Computed values

According to GFN1-xTB (tight binding), rhombohedral CSi$_3$ in R3m ((0001) in-plane biaxial strain of +1.2%) has a V/N of 16.6 Å^3/atom.

At the rev-vdW-DF2 level, monoclinic Ga$_8$Te$_2$Se$_3$S$_3$ in Cm shows a V/N of 25.3 Å^3/atom.

Experimentally, Zr (P63/mmc) has a volume of 23.28 Å³/atom (diffraction). At the EAM (force field) level, α-Zr in P63/mmc shows a V/N of 23.4 Å^3/atom.

Measurements on unstrained SiC (F-43m) find a volume of 10.35 Å³/atom (diffraction). According to PET-MAD-S 1.6+D3(BJ) (machine-learned potential), β-silicon carbide (uniaxial strain ε = +1.5% along [110]) has a V/N of 10.3 Å^3/atom.

At the MACE-MPA-0 (machine-learned potential) level, La2Sc2SnSi in I4mm (+1% biaxial strain in the (001) plane) shows a V/N of 27.6 Å^3/atom.

When SrTiO3 (Pm-3m) is measured, the volume is 11.91 Å³/atom (diffraction). At the DFT-LDA level, tetragonal strontium titanate in P4mm shows a V/N of 11.5 Å^3/atom.

At the GGA-PBEsol level, Ca2LaCP in P4mm (-0.75% biaxial strain in the (001) plane) shows a V/N of 24.5 Å^3/atom.

At the vdW-DF-C09 level, trigonal Ag$_9$Au$_5$ in P3m1 shows a V/N of 17.0 Å^3/atom.